Formula & Symmetry & Case & experimental value & Functional & Remark & Result \\
\hline
AlBInN3 & P3m1 & - & - & LDA & - & CBM effective mass 0.30 mₑ \\
N6Sc5Y & Pmmm & -2% (001) biaxial strain & - & MACE-MPA-0 (machine-learned potential) & - & mean atomic volume 11.7 Å³ per atom \\
LaTh & Pm-3m & - & - & r²SCAN & - & density of states within about 0.2 eV of the Fermi energy 2.127 states/eV per atom; ⟨vF⟩ 3.601 10⁵ m/s \\
CoMn2Ni & P2/m & -2.4% (001) biaxial strain & - & MEAM (force field) & - & strain energy per atom 13.93 meV per atom; average of the two in-plane principal stresses (tension taken as positive) -8.495 GPa \\
IrCu2Al6 & P2/m & at 12 GPa & - & PBEsol & - & density of states within about 0.2 eV of the Fermi energy 0.303 states/eV per atom \\
HfNiSi & F-43m & ε_biax = +3% in the (001) plane, all other strains zero & - & PBEsol & doubtful & static εr 25.4 \\
ordered Cd0.25Zn0.75S & P3m1 & ε_[0001] = +1.6%, uniaxial & - & PBE & - & frequency of the lowest Γ-point optical mode (negative values denote imaginary frequencies) 43.69 cm^-1; direction-averaged optical dielectric constant 6.008 \\
Se4Te2Zr3 & - & ultrathin sheet & - & RPBE+SOC & doubtful & vacuum work function 5.10 eV \\
shandite (Ni3Pb2S2) & - & -2% (0001) biaxial strain & - & PBEsol & - & strain energy per atom 5.296 meV per atom; average of the two in-plane principal stresses (tension taken as positive) -2.333 GPa \\
C3GeSi3Sn & P3m1 & - & - & GFN1-xTB (tight binding) & - & elastic stiffness coefficient c33 251.7 GPa; elastic stiffness coefficient c44 20.90 GPa \\
CuFe2Ni & P3m1 & - & - & PBE & - & density 8.336 g cm⁻³; nearest-neighbor distance averaged over all atoms 2.506 Å; lattice parameter a 2.521 Å; cell parameter along the c axis 8.465 Å; average distance from the Cu site to its 12 nearest neighbors 2.551 Å \\
O9Pb3Ti2Zr & Pmm2 & - & - & r2SCAN+rVV10 & - & calculated E_gap 2.43 eV \\
AlB6Sb7 & Cm & - & - & PBE & doubtful: the gap is so narrow that the bands may be inverted & CBM effective mass 0.35 mₑ \\
Sc2InGaO6 & P-6m2 & - & - & PBEsol & - & CBM effective mass 0.40 mₑ \\
lithium metaborate & P21/c & -0.5% (001) biaxial strain & - & PET-MAD-S 1.6 (machine-learned potential) & - & strain energy per atom 0.252 meV per atom; average of the two in-plane principal stresses (tension taken as positive) -0.858 GPa \\
InVO4 & Cmmm & at 15 GPa & InVO4 (phase not stated) at ambient pressure: density = 4.61 g/cm³ (crystalline phase) & PBEsol & - & lattice parameter a 6.477 Å; b-axis lattice constant 6.604 Å; cell parameter along the c axis 2.947 Å; density 6.054 g cm⁻³; nearest-neighbor distance averaged over all atoms 1.871 Å; average distance from the In site to its 6 nearest neighbors 2.081 Å \\
In2AlSb3 & Imm2 & - & - & HSE06+D3(BJ)-ATM & - & calculated E_gap 0.97 eV \\
InAlP2 & P-4m2 & -0.5% biaxial strain in the (001) plane & - & PBEsol & - & static εr 12.0 \\
CdPbTe2 & R3m & - & - & PBE+D3(BJ) & - & mean atomic volume 37.1 Å³ per atom \\
ordered Ir2Si0.5Ge0.5 & P-6m2 & - & - & PBE & - & density of states within about 0.2 eV of the Fermi energy 0.499 states/eV per atom \\
HfNbSi4Ti2 & Pmmm & +2.4% (001) biaxial strain & - & vdW-DF & - & density of states within about 0.2 eV of the Fermi energy 0.577 states/eV per atom \\
Pb4Se5Sn & I4/mmm & ε_[001] = +0.8%, uniaxial & - & GFN1-xTB (tight binding) & - & strain energy per atom 1.413 meV per atom; uniaxial stress σ (positive in tension) 2.189 GPa \\
B2Eu3Pd13 & P6/mmm & - & - & PBE+U & - & lattice parameter a 5.522 Å; cell parameter along the c axis 12.03 Å \\
ordered Ge0.2Si0.8C & P3m1 & - & - & PBEsol & - & CBM effective mass 0.34 mₑ \\
ordered W0.75Mo0.25S0.5Se1.5 & P3m1 & ε_[11-20] = +2.4%, uniaxial & - & r2SCAN+rVV10 & doubtful & CBM effective mass 0.56 mₑ \\
WTe2 & - & sheet & - & rev-vdW-DF2 & - & density of states within about 0.2 eV of the Fermi energy 0.162 states/eV per atom \\
ordered PtGe0.25Si0.75 & Pm & ε_[010] = +1%, uniaxial & - & PET-MAD-S 1.6 (machine-learned potential) & - & strain energy per atom 0.358 meV per atom; uniaxial stress σ (positive in tension) 0.850 GPa \\
corundum (aluminum(III) oxide) & - & pressurized to 6 GPa & Al2O3 (hexagonal, R-3c) at ambient pressure: density = 3970 kg/m³; Al2O3 (sapphire, R-3c) at ambient pressure: a = 4.765, c = 12.982 Å & PBEsol & - & lattice parameter a 4.739 Å; cell parameter along the c axis 12.91 Å; density 4.047 g cm⁻³; nearest-neighbor distance averaged over all atoms 1.847 Å; minimum first-shell distance around O 1.847 Å; maximum distance from O to its first-shell neighbors 1.959 Å \\
rock-salt scandium monoantimonide & - & - & volume = 25.14 Å³/atom (diffraction) & PBE & - & mean atomic volume 25.6 Å³ per atom \\
NbReB4 & P-6m2 & - & - & SevenNet-l3i5 (machine-learned potential) & - & mean atomic volume 9.5 Å³ per atom \\
Mo & Im-3m & +2.4% biaxial strain in the (001) plane & unstrained Mo (Im-3m): volume = 15.59 Å³/atom (diffraction) & PET-OMAD-S (machine-learned potential) & - & mean atomic volume 15.8 Å³ per atom \\
ordered In0.2Ga0.8As & I-4m2 & - & In0.2Ga0.8As (alloy, F-43m): band gap = 1.13 eV (film, 300 K, direct, epitaxial single crystal on (100) GaAs, n = 1e17 to 1e18 cm-3, electroreflectance) & HSE06 & - & calculated Eg (direct) 1.073 eV \\